Computed values

BiTaLu$_2$O$_8$ (C2) by DFT-HSE06 → theoretical smallest direct gap 3.102 eV
Rh$_5$W$_3$ (Amm2), at 3 gigapascals by DFT (LDA) → density of states within about 0.2 eV of the Fermi level 0.793 states/eV per atom
ordered In$_{0.5}$Ga$_{0.5}$Sb$_{0.5}$As$_{0.5}$ (P4/nmm) by HISS (remark: doubtful) → density of states within about 0.4 eV of the Fermi level 0.329 states/eV per atom
Ni$_5$Nb (Cmmm) by vdW-DF-C09 → density of states within about 0.2 eV of the Fermi level 0.870 states/eV per atom
Ca$_3$SeC$_3$ (P-6m2), -0.75% uniaxial strain parallel to [0001] by B3LYP (remark: without LO-TO splitting) → top optical phonon 1743 cm-1
GaLiPdBa (R3m) by DFT-HSE06 → lowest optical phonon at the zone centre (negative if imaginary) 39.50 cm⁻¹
Ga$_3$P$_2$Sb (Cm) by DFT-HSE06 → theoretical smallest direct gap 0.627 eV; vs measured: Ga3P2Sb (alloy, F-43m): band gap 1.65 eV (film)
ordered Mo$_{2.5}$W$_{0.5}$Pt (C2/m) by DFT-PBEsol → bulk modulus 284 GPa
ScNi (Cmcm) by DFT-HSE06 → lowest optical phonon at the zone centre (negative if imaginary) 144.9 cm⁻¹
AuCa$_2$ (Cmce), +1% uniaxial strain parallel to [100] by DFT-PBEsol → volume 32.6 Å³/atom
ordered W$_{0.625}$Mo$_{0.375}$ (Im-3m), at the lattice parameters of Ta$_5$Mo$_3$ by DFT-r2SCAN → mean distance to the nearest neighbour 2.805 Å, mean distance from the W site to its 8 nearest neighbours 2.805 Å
IrLaCa (P3m1) by DFT-PBEsol → energy of formation -0.34 eV/atom
ZnCsRbO$_2$ (I4mm) by SevenNet-l3i5 (machine-learned potential) → elastic constant C44 9.32 GPa, Poisson's ratio (Hill average) 0.279, longitudinal speed of sound in a polycrystal 2.932 km/s, transverse speed of sound in a polycrystal 1.624 km/s, elastic Debye temperature 181.3 K
D1a WNi$_4$ by DFT-HSE06 → density of states within about 0.2 eV of the Fermi level 0.515 states/eV per atom
In2Al4P3As3 (P3m1) by r2SCAN+D4 → hole mass (harmonic mean over directions) 0.331 m_e
YZrCu2Ge2 (P-6m2) by DFT-HSE06 → volume 17.8 Å³/atom
InV$_2$N (R-3m) by DFT-r2SCAN → density 7.294 g/cm³, mean distance to the nearest neighbour 2.233 Å, lattice constant a 3.009 Å, lattice constant c 20.10 Å, mean distance from the V site to its 3 nearest neighbours 2.003 Å
vanadium(IV) telluride (P-6m2) by PBEsol+DMFT → largest lasting moment of a d shell in the paramagnet 0.799 μB, largest instantaneous moment of a d shell 2.011 μB, mass enhancement of the quasiparticles 1.824
ordered BeSe$_{0.4}$Te$_{0.6}$ (I-4m2), at 3 gigapascals by sX-LDA → volume 18.7 Å³/atom
ordered Na$_{0.75}$Li$_{0.25}$Cl$_{0.5}$I$_{0.5}$ (C2) by DFT-r2SCAN (remark: doubtful) → hole mass (harmonic mean over directions) 5.009 m_e
ordered W$_{0.5}$Mo$_{2.5}$Nb (I4/mmm) by BEEF-vdW → density of states within about 0.2 eV of the Fermi level 0.507 states/eV per atom
LiAgPb2Br6 (R3) by DFT-PBEsol (remark: without LO-TO splitting) → top optical phonon 208 cm-1
Al$_4$Hf$_3$B$_2$ (R32) by DFT-PBEsol → density of states within about 0.4 eV of the Fermi level 0.162 states/eV per atom, shear modulus (Hill average) 76.72 GPa, Young's modulus (Hill average) 193.9 GPa, highest zone-centre vibration of the computed cell 613.6 cm⁻¹, Poisson's ratio (Hill average) 0.264, longitudinal speed of sound in a polycrystal 5.399 km/s
Sr$_2$BaI$_6$ (R-3m) by r2SCAN+rVV10 → hole mass (harmonic mean over directions) 0.803 m_e
strontium fluorotitanate (Fm-3m) by TASK → theoretical band gap 6.02 eV
AgPdY$_2$ (P4/mmm), (110) in-plane biaxial strain of +2%, no out-of-plane cell relaxation by optPBE-vdW → density of states within about 0.2 eV of the Fermi level 0.816 states/eV per atom, mean in-plane stress, positive in tension 3.050 GPa
RhHfP (F-43m) by DFT-PBEsol → theoretical smallest direct gap 0.980 eV
Al$_2$Sr$_2$Si$_2$PN$_5$ (P1) by DFT-r2SCAN → mean electronic relative permittivity 5.319, long-wavelength refractive index (mean over directions) 2.306
BeHg5Se4Te2 (P3m1) by PET-OMAD-S (machine-learned potential) → elastic constant C44 12.46 GPa, Poisson's ratio (Hill average) 0.404, longitudinal speed of sound in a polycrystal 2.821 km/s, transverse speed of sound in a polycrystal 1.131 km/s, elastic Debye temperature 124.7 K
L21 AlCu$_2$Mn by HISS → volume 13.7 Å³/atom; vs measured: volume 13.17 Å³/atom (diffraction)
TiLa$_2$MgO$_6$ (C2/m), +1.2% uniaxial strain parallel to [001] by DFT-PBEsol → energy relative to the unstrained cell 1.413 meV/atom, uniaxial stress, positive in tension 3.163 GPa
LiYSe2 (R-3m) by DSH → theoretical band gap 2.61 eV